DFT results

Crystal	Space group	System	Method	Thermodynamic driving force for aqueous decomposition at pH 7 and a potential of 1.23 V [eV per atom]	Atomic fraction lost to dissolution or gas evolution at pH 7 and 1.23 V (excluding O and H) [%]	Pilling–Bedworth ratio for the O-containing solids formed at pH 7 and 1.23 V
orthorhombic Ba2TmCu3O7	-	pH: 7	a Pourbaix diagram (r2SCAN, with tabulated energies of ions and oxides)	0.31	50	0.4
Sr2Cu2CoO2Se2	I4/mmm	pH: 7	a Pourbaix diagram (r2SCAN+rVV10, with tabulated energies of ions and oxides)	1.57	57	0.4
Pd2InTe	P21/c	pH: 7	a Pourbaix diagram (r2SCAN, with tabulated energies of ions and oxides)	2.09	12	1.3
Hg3Te2Se	Imm2, No. 44	pH: 7	a Pourbaix diagram (r2SCAN+rVV10, with tabulated energies of ions and oxides)	2.04	33	1.3